| Formula | Symmetry | Case | observed | Theory | Remark | Result |
|---|---|---|---|---|---|---|
| ilmenite-type ZnGeO3 | - | substitutional Pb impurity at the Zn site, 1 in 8 | - | r2SCAN+rVV10 | - | substitution energy E_sub 2.94 eV |
| LaRh2SbAs | P4/nmm | - | - | r2SCAN | - | cell volume per atom 20.2 Å3/atom |
| LiUN2 | I4_1/amd, no. 141 | - | volume 13.31 Å³/atom (diffraction) | PET-OMat-S (machine-learned potential) | - | cell volume per atom 13.3 Å3/atom |
| Ba4BiI5 | Immm | (100) surface, 5.2 Å film | - | HSE12s | - | calculated minimum direct energy gap 1.931 eV |
| NaSrBi | - | (10-10) film, about 7 Å thick (on the ordered crystal's own axes), with Ca for the outermost Sr | - | PBEsol+D3(BJ) | - | calculated band gap Eg 0.27 eV |
| Mg2Hf2Ti | I4/mmm, no. 139 | substitutional Cu impurity at the Mg site, 1 in 10 | - | HSE06 | - | near-Fermi-level density of states (DOS, window half-width ≈ 0.4 eV) 0.618 states/eV per atom |
| RbMgSb | P4/nmm | - | - | PET-OMAD-S (machine-learned potential) | - | lowest optical phonon frequency at Γ (imaginary shown as negative) 62.69 cm^-1 |
| Au10Zn2Bi | P-1 | Ga substituting for Zn (site 1 of 2), 1 in 4 | - | r2SCAN | doubtful: it includes the strain energy of another functional's geometry | substitution energy E_sub 0.15 eV |
| HfSi2 | - | (0001) film, about 11 Å thick, with V for the outermost Hf | - | HSE06 | - | calculated band gap Eg 0.00 eV |
| Zr6InC (11-20) | R-3, no. 148 | 12.8 Å film | - | r2SCAN+SOC | doubtful: it includes the strain energy of another functional's geometry | γ_surf 1.76 J/m² |
| Cd3HgS4 | P-43m | Ga substituting for Hg, 1 in 4 | - | MS0 | doubtful | substitution energy E_sub -0.39 eV |
| RbCdGeAs2 | P-1, no. 2 | - | - | r2SCAN | - | E_f -0.41 eV atom⁻¹ |
| YAsO | Imm2, no. 44 | - | - | HSE06 | - | calculated band gap Eg 0.00 eV |
| TaTe4I | P-1, no. 2 | - | - | rev-vdW-DF2 | - | a-axis lattice constant 6.706 Å; b 7.866 Å; unit cell dimension c 8.535 Å; density 7.016 g/cc; ⟨dNN⟩ 2.911 Å; average distance d_avg from I to the 2 nearest atoms 3.196 Å |
| CaTiGeO5 | C2/c, no. 15 | substitutional vanadium impurity at the Ti site, 1 in 4 | - | HSE06 | doubtful | calculated widest band gap in the vicinity of the Fermi level 3.289 eV |
| WPd2 | Immm, no. 71 | - | - | r2SCAN | - | calculated band gap Eg 0.00 eV |
| Rh2AgSn4 (10-11) | R-3m, no. 166 | 7.3 Å film | - | HSE06 | doubtful: it includes the strain energy of another functional's geometry | γ_surf 0.83 J/m² |
| Co2AuSn | Pmmm | In substituting for Au, under +1% of biaxial strain in the (100) plane ({110} on the underlying tetragonal axes), 25% In | - | PBEsol | - | a-axis lattice constant 3.556 Å; b 3.993 Å; unit cell dimension c 4.033 Å; average distance from the dopant site to its 12 nearest neighbors 2.742 Å; relative change in volume per atom 0.913 % |
| CoNi4 | I4/m, no. 87 | - | - | PBEsol | - | transverse elastic wave velocity in the polycrystal 3.503 km s⁻¹; θD from elastic constants 533.2 K |
| Ba3SiCl2 | Immm, no. 71 | substitutional Se impurity at the Cl site, 1 in 10 | - | PBEsol | doubtful: it relaxed to a cell whose proportions differ from the given one's by over 8% | calculated energy gap between occupied and unoccupied states 0.000 eV |
| SnGeSe2 | P21/m | sheet, 1 layer | - | HSE06 | doubtful: it includes the strain energy of another functional's geometry | E_f -0.27 eV atom⁻¹ |
| MnGe2 (101) | I4/mcm, no. 140 | 13.2 Å film | - | MS0 | - | electron work function 4.42 eV |
| hexagonal K3Bi | P6_3/mmc, no. 194 | substitutional Sn impurity at the Bi site, 1 in 6 | - | PBEsol | doubtful: the moment doesn't fit the electron count, so bands are partly filled on this k-mesh | net spin magnetic moment per cell 1.111 Bohr magnetons; largest atomic spin magnetic moment 0.467 Bohr magnetons |
| TaSSe | - | neutral Se vacancy in a sheet, 36-atom cell, from the pure elements | - | PET-MAD-S 1.6 (machine-learned potential) | - | defect formation energy 2.44 eV |
| ZrW2O8 | - | substitutional N impurity at the O site (1-fold site) in a sheet, 1 in 24 | - | PBEsol | - | net spin magnetic moment per cell 1 Bohr magnetons; largest atomic spin magnetic moment 0.555 Bohr magnetons |
| Ca3SnSe4 | - | (110) film, about 12 Å thick ({100} on the underlying cubic axes) | - | optPBE-vdW | - | E_vac − E_VBM 4.20 eV |
| Mg2Sn2P3As | C2, no. 5 | substitutional Ag impurity at the Mg site, 1 in 12 | - | r2SCAN | - | a-axis lattice constant 12.96 Å; b 5.934 Å; unit cell dimension c 5.990 Å; average distance from the dopant site to its 4 nearest neighbors 2.521 Å; relative change in volume per atom -0.299 % |
| Pd2SnSe3 (0001) | P-3m1, no. 164 | 15.0 Å film | - | r2SCAN+SOC | - | electron work function 4.75 eV |
| Li4HfTi3Rh4Pb4 | P-43m, no. 215 | - | - | HSE06 | - | calculated band gap Eg 1.49 eV |
| Hf2TiSnS8 | C2/m, no. 12 | sheet, 1 layer | - | MACE-MPA-0+D3(BJ) (machine-learned potential) | - | E_f -1.21 eV atom⁻¹ |
| Y3NiAl3Ge2 | P31m, no. 157 | substitutional Si impurity at the Ge site, 1 in 6 | - | r2SCAN | - | a-axis lattice constant 6.921 Å; unit cell dimension c 4.164 Å; average distance from the dopant site to its 9 nearest neighbors 2.874 Å; relative change in volume per atom -0.397 % |
| Hf3TiC4 | C2/m | Ta substituting for Ti, 1 in 6 | - | HSE06 | doubtful: it includes the strain energy of another functional's geometry | substitution energy E_sub -0.29 eV |